DFT results

Within DFT (r2SCAN), the CsKCu$_4$F$_{12}$ (101) surface (space group I$\bar{4}$m2) (remark: may be polar) is found to have an E$_{surf}$ of 0.38 J/m².
Within DFT (r2SCAN), the TaNbO$_4$ (10$\bar{1}$) surface (space group P2$_1$) (remark: may be polar) is found to have an E$_{surf}$ of 1.45 J/m².
Within DFT (r2SCAN), MnHfN2 (space group Pna21) is found to have a V/N of 13.7 A^3/atom.
Within DFT (r2SCAN), La2NiRuO6 (space group P21/c) is found to have a ΔH$_f$ of -2.51 eV per atom.
cubic CoSe$_2$ (space group Pa$\bar{3}$) (double counting: fixed, bands: r2scan, kelvin: 600) was studied in r²SCAN+DMFT at 600 K with a fixed double counting, paramagnetic, where its computed paramagnetic-phase band gap from dynamical mean-field theory equals 0.0 eV, its largest long-time local moment (z component, paramagnetic DMFT) equals 0.50 μ_B and its largest instantaneous local magnetic moment along one axis from DMFT equals 1.42 μ_B. Experiment gives CoSe2 (Pa-3) a band gap of 0 eV (a metal, no gap).
Ni$_2$O (space group Pn$\bar{3}$m) (double counting: following, bands: r2scan, kelvin: 600) was studied in r²SCAN+DMFT at 600 K, where its relative contribution of one type of magnetic ion to the states at the poorer band edge (DMFT) equals 0.00 %.
Within r²SCAN+rVV10, ScInSe$_3$ (space group P$\bar{3}$m1) is found to have a net spin moment of 0.00 Bohr magnetons per atom.
Fe4GeO8 (space group P63mc) was studied in DFT (r2SCAN), where its V/N equals 10.6 A^3/atom.
Within DFT (r2SCAN), CuCdO2 (space group I41/amd) is found to have a V/N of 11.8 A^3/atom.
PdSi6 (space group R-3m) was studied in DFT (r2SCAN), where its V/N equals 18.4 A^3/atom.
Mg2MoO5 (space group I4/mmm) was studied in DFT (r2SCAN), where its ΔH$_f$ equals -2.40 eV per atom.
Ta$_5$C$_3$ (space group R$\bar{3}$m) was studied in DFT (r2SCAN), where its V/N equals 13.1 A^3/atom.
K$_2$Mn$_2$O$_3$ (space group P2$_1$/c) was studied in r²SCAN+U, where its theoretical density equals 3.51 g/cm³ and its energy above the convex hull of competing phases equals -42 meV/atom.
Within r²SCAN+rVV10, GaTaMoO$_7$ (space group P2$_1$/c) (no spin) is found to have a V/N of 11.1 A^3/atom.
the W$_2$MnB$_4$ (112) surface (space group Immm) was studied in DFT-PBEsol, where its WF equals 4.90 eV.
Bi$_2$GeS$_5$ (space group P$\bar{1}$) was studied in r²SCAN+rVV10, where its V/N equals 24.5 A^3/atom.